silver(II) fluoride (AgF<sub>2</sub>) (space group P4<sub>2</sub>/mnm) | r2SCAN | V/N: 15 Å³ per atom; vs measured: AgF2 (Pbca): volume 13.80 Å³/atom (diffraction)
MnTiI<sub>2</sub>Cl<sub>2</sub> (space group P-3m1) | r2SCAN+U+rVV10 | V/N: 29 Å³ per atom
RhSnS (space group P21/c) | r2SCAN | V/N: 19 Å³ per atom
fcc copper | PBE | V/N: 12 Å³ per atom; vs measured: volume 11.81 Å³/atom (diffraction)